Computed values

We ran MACE-MPA-0+D3(BJ) (machine-learned potential) on ScInCu2O4 (space group P-3m1) and found that its volume per atom is 13.4 A^3/atom. We ran PET-OMat-S (machine-learned potential) on ordered InP0.5As0.5 (space group P-4m2) and found that its volume per atom is 28.0 A^3/atom. When Ni3Zr4As8 (space group P-4m2) is calculated with PBE, the volume per atom is 17.3 A^3/atom. We ran PBE on zinc-blende CdTe (space group F-43m) (-1% uniaxial strain along [001]) and found that its volume per atom is 36.4 A^3/atom. As measured, unstrained CdTe (F-43m) has a volume of 34.01 Å³/atom (diffraction). When B20 NiSi (space group P213) (uniaxially strained by -3% along [111]) is calculated with PBE, the total energy per atom referenced to zero strain is 6.225 meV atom⁻¹ and the uniaxial normal stress (compression negative) is -5.362 GPa. We ran r2SCAN+D3(BJ) on VMo3Te2S6 (space group Pm) and found that its calculated energy gap is 0.00 eV. We ran PBEsol on a nanosheet of Sb2Se2Te (biaxial strain ε_∥ = +2.25%) and found that its average nearest-neighbor distance is 2.912 Å, its separation of the outermost nuclei along the surface normal is 6.767 Å, its minimum first-shell distance around Sb is 2.814 Å and its longest Sb bond length in the first coordination shell is 3.001 Å. When Hf2PbBaO6 (space group P4/mmm) (+1.8% shear, axes [100] and [001]) is calculated with r²SCAN, the total energy per atom referenced to zero strain is 1.261 meV atom⁻¹ and the shearing stress is 1.569 GPa. When Rh2ZnO4 spinel is calculated with PBEsol, the m_e* is 0.49 m0. We ran PBE+D3(BJ) on trigonal Te (space group P3221) (uniaxially strained by -1.5% along [1-100]) and found that its volume per atom is 31.8 A^3/atom. When unstrained Te (P3121) is measured, the volume is 33.94 Å³/atom (diffraction). When NiCo4Fe (space group P3m1) is calculated with EAM (force field), the compression modulus is 169 GPa. We ran LDA on ordered Sr0.5Ca0.5ZrO3 (space group Imm2) (at p = 10 GPa) and found that its lowest zone-center optical phonon frequency (negative if imaginary) is -74.27 1/cm, its one-third of the trace of the high-frequency dielectric tensor is 4.681 and its isotropically averaged refractive index n(λ → ∞) is 2.164.